Computed values

DFT (r2SCAN) run on MoW2 (I4/mmm) finished: average volume per atom = 16 Å3/atom
DFT-PBEsol run on tetragonal Al3SbAs2 (I-4m2, No. 119) finished: average volume per atom = 25 Å3/atom
DFT-PBEsol run on cubic Cs2AgAsBr6 (Fm-3m, No. 225) finished: average volume per atom = 32 Å3/atom
DFT-PBEsol run on fluorite-type SiO2 finished: average volume per atom = 8 Å3/atom; vs expt.: SiO2 (P3221): volume 12.55 Å³/atom (diffraction)
PET-OMat-S (machine-learned potential) run on hexagonal YC2 (P6/mmm, No. 191) finished: average volume per atom = 10 Å3/atom; vs expt.: YC2 (I4/mmm): volume 13.95 Å³/atom (diffraction)
DFT-PBEsol run on KF (Fm-3m) finished: average volume per atom = 19 Å3/atom; vs expt.: volume 19.11 Å³/atom (diffraction)
DFT-PBEsol run on GaAl2BN4 (I-42m), +1.6% biaxial strain in the (100) plane finished: average volume per atom = 10 Å3/atom
DFT-PBEsol run on cubic BaCl2 (Fm-3m), at 6 GPa finished: average volume per atom = 28 Å3/atom; vs expt.: BaCl2 (Fm-3m) at ambient pressure: volume 32.95 Å³/atom (diffraction)
PET-OMAD-S+D3(BJ) (machine-learned potential) run on rhombohedral ScCuO2, at 2.5 GPa finished: average volume per atom = 12 Å3/atom; vs expt.: ScCuO2 (R-3m) at ambient pressure: volume 12.75 Å³/atom (diffraction)
PBEsol+SOC run on Al2AsSb (P-4m2), -2% biaxial strain in the (001) plane finished: average volume per atom = 25 Å3/atom
LAK run on cubic NbWMo2 (Fm-3m, No. 225) finished: average volume per atom = 17 Å3/atom
DFT-PBEsol run on rock-salt LiCl (Fm-3m, No. 225) finished: average volume per atom = 16 Å3/atom; vs expt.: volume 17.00 Å³/atom (diffraction)
PET-OMAD-S (machine-learned potential) run on orthorhombic FeAs2 (Pnnm, No. 58), at 5 GPa finished: average volume per atom = 14 Å3/atom; vs expt.: FeAs2 (Pnnm) at ambient pressure: volume 15.24 Å³/atom (diffraction)
SevenNet-l3i5 (machine-learned potential) run on tetragonal Zr2Ni (I4/mcm, No. 140) finished: average volume per atom = 19 Å3/atom; vs expt.: volume 18.47 Å³/atom (diffraction)
DFT (r2SCAN) run on tetragonal In (I4/mmm, No. 139) finished: average volume per atom = 26 Å3/atom; vs expt.: volume 26.02 Å³/atom (diffraction)
DFT-PBEsol run on tetragonal SnGeO4 (I-4m2, No. 119), (100) biaxial strain, ε = -3% finished: average volume per atom = 12 Å3/atom
PET-OMAD-S (machine-learned potential) run on MgO, (001) biaxial strain, ε = -1.2% finished: average volume per atom = 9 Å3/atom; vs expt.: unstrained MgO (Fm-3m): volume 9.28 Å³/atom (77 K, diffraction)
GFN1-xTB (tight binding) run on zinc-blende AlP (F-43m), +1% uniaxial strain along [111] finished: average volume per atom = 22 Å3/atom
PET-OMat-S+D3(BJ) (machine-learned potential) run on ZnSe, (001) biaxial strain, ε = -1% finished: average volume per atom = 22 Å3/atom; vs expt.: unstrained ZnSe (F-43m): volume 22.55 Å³/atom (diffraction)
DFT-PBE run on TiN, at 1.5 GPa finished: average volume per atom = 10 Å3/atom; vs expt.: TiN (Fm-3m) at ambient pressure: volume 9.51 Å³/atom (diffraction)
rev-vdW-DF2 run on inverse perovskite LiBaF3 finished: average volume per atom = 13 Å3/atom
DFT-PBEsol run on Cu, (001) biaxial strain, ε = -2.4% finished: average volume per atom = 11 Å3/atom; vs expt.: unstrained Cu (Fm-3m): volume 11.81 Å³/atom (diffraction)
DFT (r2SCAN) run on trigonal TaSiC2 (P3m1, No. 156) finished: average volume per atom = 12 Å3/atom
PET-OMAD-S (machine-learned potential) run on tetragonal Ti2Fe (I4/mcm, No. 140) finished: average volume per atom = 14 Å3/atom
DFT-PBE run on InN, at 3 GPa finished: average volume per atom = 16 Å3/atom; vs expt.: InN (P63mc) at ambient pressure: volume 15.39 Å³/atom (diffraction)
PBE+D4+U run on zinc-blende ZnO, (111) biaxial strain, ε = +2% finished: average volume per atom = 11 Å3/atom; vs expt.: unstrained ZnO (P63mc): volume 11.80 Å³/atom (diffraction)
DFT (LDA) run on CaPb3 (Pm-3m) finished: average volume per atom = 28 Å3/atom; vs expt.: volume 29.25 Å³/atom (diffraction)
DFT-PBE run on cubic KTaS3 (Pm-3m, No. 221) finished: average volume per atom = 23 Å3/atom
optB88-vdW run on GaAlN2 (P3m1), +2.4% biaxial strain in the (0001) plane finished: average volume per atom = 12 Å3/atom
DFT-PBE run on tetragonal Ga2AlSb3 (I-4m2, No. 119) finished: average volume per atom = 30 Å3/atom
PBEsol+D3(BJ) run on hcp Cd (P63/mmc), at 3 GPa finished: average volume per atom = 19 Å3/atom; vs expt.: Cd (P63/mmc) at ambient pressure: volume 21.59 Å³/atom (diffraction)
DFT-PBEsol run on Na2O (Fm-3m), at 7.5 GPa finished: average volume per atom = 13 Å3/atom; vs expt.: Na2O (Fm-3m) at ambient pressure: volume 14.25 Å³/atom (diffraction)